First-principles data

[PBE+U] CuZrTeO6 [P4_2nm]: maximum spin magnetic moment on a single atom = 0.823 μB
[GGA-PBEsol] Rb4PtPdC4 [P-3m1], biaxially strained by -3% in the (0001) plane (remark: without LO-TO splitting): highest-frequency Γ mode without LO–TO splitting = 1832 1/cm
[HSE06@PBE] CdHgZnS3 [P3m1], sheared by +2.25% between the [1-100] and [11-20] axes: calculated Eg (direct) = 1.474 eV
[HSE06@PBE] MoSTe, sheet (remark: doubtful): E_vac − E_VBM = 4.58 eV
[r2SCAN meta-GGA] rutile-type magnesium fluoride, biaxially strained by -1.6% in the (001) plane: calculated Eg (direct) = 7.908 eV [measured: unstrained MgF2 (P42/mnm): band gap = 12.2 eV]
[GGA-PBEsol] Hg2Mg3S2Se3 [R3m] (remark: doubtful: the gap is so narrow that the bands may be inverted): hole effective mass (harmonic mean over directions) = 0.143 m0
[GFN1-xTB (tight binding)] Ga2AlAs3 [P3m1], biaxially strained by +1.5% in the (0001) plane: lowest zone-centre optic mode frequency (negative when imaginary) = 44.52 1/cm
[r2SCAN meta-GGA] ordered Sn0.75Ge0.25S [Cm]: hole effective mass (harmonic mean over directions) = 0.317 m0
[PW91] ScCoO3 [Pnma], at 3 GPa (remark: doubtful: it includes the strain energy of another functional's geometry): ΔH relative to P4mm = -417.6 meV per atom
[DFT-LDA] C15 ZrMo2 [Fd-3m], biaxially strained by -0.8% in the (001) plane: V/N = 17.4 Å3/atom [measured: unstrained ZrMo2 (Fd-3m): volume = 18.36 Å³/atom (diffraction)]
[r2SCAN meta-GGA] HfVNb2N4 [P2/m], biaxially strained by -0.8% in the (100) plane: density of states within about 0.2 eV of the Fermi energy = 0.564 states/eV per atom, elastic strain energy = 1.954 meV per atom, average of the two in-plane principal stresses (tension taken as positive) = -3.439 GPa
[r2SCAN meta-GGA] delta′-LiAl3: V/N = 16.0 Å3/atom
[MACE-MPA-0 (machine-learned potential)] Fe3Pd4Ni2Si3 [P-3m1]: V/N = 13.0 Å3/atom
[BKS (force field)] orthorhombic tridymite (silica) [C222_1], biaxially strained by +2% in the (001) plane: lowest zone-centre optic mode frequency (negative when imaginary) = 32.59 1/cm
[GGA-PBEsol] FeRu [R-3m] (remark: not the ground state; doubtful): mass density = 10.66 g/cm³
[GGA-PBEsol] calcium chloride, two-dimensional crystal, uniaxial strain of -1.5% in the sheet plane, transverse to the shortest primitive vector (remark: doubtful): me* = 0.92 m0